Simulation summary

Task: estimate the r2SCAN result for smithsonite (ZnCO3) (R-3c).
Answer: V/N 9 Å3/atom
In experiments on ZnCO3 (R-3c), the volume is 9.39 Å³/atom (diffraction).

Q: What does r2SCAN give for Ni2VGa (Fm-3m)?
A: The V/N is 12 Å3/atom.
When it is measured, the volume is 12.23 Å³/atom (diffraction).

Task: estimate the PET-OMat (a learned potential that was trained on PBE), at its own relaxed structure and not DFT's result for chalcocyanite (CuSO4).
Answer: V/N 12 Å3/atom
When it is measured, the volume is 11.36 Å³/atom (diffraction).

Q: What does HSE06 give for AlTa4C3 (P63/mmc)?
A: The V/N is 13 Å3/atom.
Experimentally, AlTa4C3 (P63/mmc) has a volume of 12.64 Å³/atom (293 K, diffraction).